Simulation summary

Co2P [Fm-3m] | r²SCAN | cell volume per atom 11.2 Å3/atom [observed: Co2P (Pnma): volume 10.92 Å³/atom (diffraction)]
CdSnS2 [P4mm], at 1 GPa | LDA | cell volume per atom 21.5 Å3/atom
Be2Ir4GaAl [R-3m], +1.6% isotropic strain within the (0001) plane | PET-OMat-S (machine-learned potential) | cell volume per atom 12.8 Å3/atom
ZnGeN2 [P-6m2] | vdW-DF-cx | cell volume per atom 12.9 Å3/atom [observed: ZnGeN2 (Pna21): volume 11.40 Å³/atom (diffraction)]
WMo3O8 [P2/m] | r²SCAN | cell volume per atom 11.0 Å3/atom
TiAl3 [C2/m] | PET-OMat-S (machine-learned potential) | cell volume per atom 16.6 Å3/atom
GaAl2N3 [Immm] | LDA | cell volume per atom 8.5 Å3/atom
BaPbSn2S6 [P4/mmm] | SevenNet-l3i5 (machine-learned potential) | cell volume per atom 25.8 Å3/atom